| Crystal | Space group | Theory | Bulk modulus B [GPa] | expt. |
|---|---|---|---|---|
| Bi₂Te₃ | R3̄m, No. 166 | PBE+D3(BJ) | 38 | bulk modulus = 37.4 GPa (at room temperature) |